Simulation summary

Compound	Space group	Case	Theory	Remark	Result	measured
CsCl-type IrAl	-	biaxially strained by +0.75% in the (110) plane	hybrid DFT (HSE06)	without LO-TO splitting	maximum zone-center phonon frequency (no LO-TO splitting) 296 cm^-1	-
orthorhombic Ge1 Hf1 O8 Pb2	Imm2	-	DFT (PBEsol)	-	bulk modulus B 172 GPa	-
orthorhombic Ag1 Sc1 Sr1 Te3	Cmcm	-	DFT (r2SCAN)	-	formation energy -1.3 eV per atom	-
tetragonal Mg6 O7 Zn1	I4/mmm	-	DFT (PBEsol)	-	elastic tensor component C13 101.2 GPa; elastic tensor component C33 293.4 GPa; elastic tensor component C44 134.2 GPa; Poisson's ratio (Voigt–Reuss–Hill average) 0.212; longitudinal wave speed cL in a polycrystal 8.872 km s⁻¹; speed of sound (shear waves, polycrystal) 5.363 km s⁻¹	-
hexagonal Al1 B6 Nb2	P6/mmm	-	DFT (r2SCAN)	-	calculated energy band gap 0.0 eV	-
Mg3PCl3	Pm-3m	-	PET-OMAD-S (machine-learned potential)	-	polycrystalline shear modulus in the Voigt-Reuss-Hill approximation 40.06 GPa; modulus of elasticity (Hill average) 95.79 GPa; elastic tensor component C11 112.0 GPa; elastic tensor component C12 22.70 GPa; elastic tensor component C44 37.27 GPa; Poisson's ratio (Voigt–Reuss–Hill average) 0.196	-
tetragonal Ag1 Cd1 Pt1 Zn1	P4mm	same cell size and shape as PtAuAgZn	hybrid DFT (HSE06)	doubtful	average band velocity magnitude at EF 10.57 10⁵ m/s	-
NbWV2Ge2	P4mm	-	PET-MAD-S 1.6 (machine-learned potential)	doubtful: the cell is unstable against strain in DFT	elastic tensor component C44 84.03 GPa; Poisson's ratio (Voigt–Reuss–Hill average) 0.387	-
monoclinic O6 Pb1 Sn1 Sr2	P2_1/c	at p = 8 GPa	MACE-MPA-0 (machine-learned potential)	-	min. optical phonon freq. at Γ (imag. as negative) 76.39 cm^-1	-
SrRh2B2N	I4/mmm	-	PBEsol+DMFT	-	maximum dynamically screened moment of a d shell in the paramagnetic state 0.032 μB; instantaneous d-shell moment (maximum over sites) 1.177 μB; quasiparticle mass enhancement 1.086	-
cubic F6 Hf1 Sn1	Fm-3m	-	GLLB-SC	-	calculated min. direct gap 7.477 eV	-
orthorhombic Au1 Mo1 Ru1	Fmm2	-	DFT (r2SCAN)	-	cell volume per atom 16 Å³/atom	-
orthorhombic Ge1 Ir1 Ni1 Si1	Pmn2_1	-	DFT (r2SCAN)	-	lattice parameter along the a axis 3.505 Å; lattice parameter b 5.303 Å; unit-cell edge length c 5.986 Å; mass density 10.49 g cm⁻³; mean distance to the closest neighbouring atom 2.367 Å	-
orthorhombic Al3 As1 B1 P1 Sb2	Amm2	-	PBEsol+D3(BJ)-ATM	without LO-TO splitting	maximum zone-center phonon frequency (no LO-TO splitting) 535 cm^-1	-
trigonal Se	P3121	at 4 GPa	r2SCAN+D3(BJ)	-	lattice parameter along the a axis 3.952 Å; unit-cell edge length c 5.095 Å; mass density 5.707 g cm⁻³; volume change -14.94 %	Se (hexagonal (metallic), P3121) at ambient pressure: density = 4.79 g/cm³; Se (hexagonal A8, P3121) at ambient pressure: a = 4.366, c = 4.954 Å
trigonal Au1 Cd1 La1 Sb2	P3m1	-	rVV10	-	cell volume per atom 31 Å³/atom	-
trigonal Hf1 Nb2 O8 Sr1	P-3m1	-	hybrid DFT (HSE06)	-	calculated energy band gap 5.8 eV	-
MgIn2ZrN4	I-42m	-	HSE12	-	cell volume per atom 15 Å³/atom	-
orthorhombic Mg1 P2 Sr2	Cmc2_1	-	EV93	-	electron band mass 0.41 m_0	-
hexagonal P1 Pd1 Ti1	P-62m	-	DFT (PBEsol)	-	DOS within ~0.2 eV of EF 0.847 states/eV per atom; polycrystalline shear modulus in the Voigt-Reuss-Hill approximation 85.31 GPa; modulus of elasticity (Hill average) 222.3 GPa; elastic tensor component C11 301.5 GPa; elastic tensor component C12 149.3 GPa; elastic tensor component C13 132.3 GPa	-
rhombohedral As1 I1 Sr2	R-3m	uniaxially strained by +1.5% along [1-100]	evGW0@r2SCAN	-	calculated min. direct gap 2.799 eV	-
orthorhombic As1 Ga1 Mg2 N4	Pmn2_1	-	DFT (LDA)	doubtful	orientationally averaged effective hole mass (harmonic average) 1.490 m_0	-
YRuPdSi2	I-4m2	-	DFT (r2SCAN)	-	cell volume per atom 17 Å³/atom	-
orthorhombic In2 Nb1 Rh4 Ta3	Amm2	-	hybrid DFT (HSE06)	-	calculated energy band gap 0.0 eV	-
cubic Li1 Pb1 Pt1 Y1	F-43m	-	MS2	-	formation energy -0.8 eV per atom	-
tetragonal Mg1 Pb4 S3 Se2	I4mm	same cell size and shape as Pb4CdS3Se2	PET-OMat-S (machine-learned potential)	without LO-TO splitting	maximum zone-center phonon frequency (no LO-TO splitting) 265 cm^-1	-
hexagonal Ge2 Sb1 Ti3 Zr3	P-62m	-	DFT (PBEsol)	-	min. optical phonon freq. at Γ (imag. as negative) 107.3 cm^-1	-
trigonal Ag3 In2	P-3m1	-	MACE-MPA-0 (machine-learned potential)	-	cell volume per atom 22 Å³/atom	-
monoclinic Ca2 Hf1 O6 Sn1	C2/m	-	DFT (PBEsol)	-	min. optical phonon freq. at Γ (imag. as negative) 57.21 cm^-1; orientationally averaged electronic relative permittivity εr,∞ 4.302; long-wavelength refractive index n∞ averaged over polarisation directions 2.074	-
cubic Cu1 In1 Pt2	Fm-3m	-	PET-MAD-S 1.6 (machine-learned potential)	without LO-TO splitting	maximum zone-center phonon frequency (no LO-TO splitting) 180 cm^-1	-
MnPtO4	P-1	-	PBEsol+SOC	-	net magnetization 0.0 μB per atom	-
tetragonal As1 Be1 Na1	P4/nmm	-	r2SCAN+D3(BJ)-ATM	-	cell volume per atom 17 Å³/atom	As1 Be1 Na1 (P63/mmc): volume = 18.85 Å³/atom (diffraction)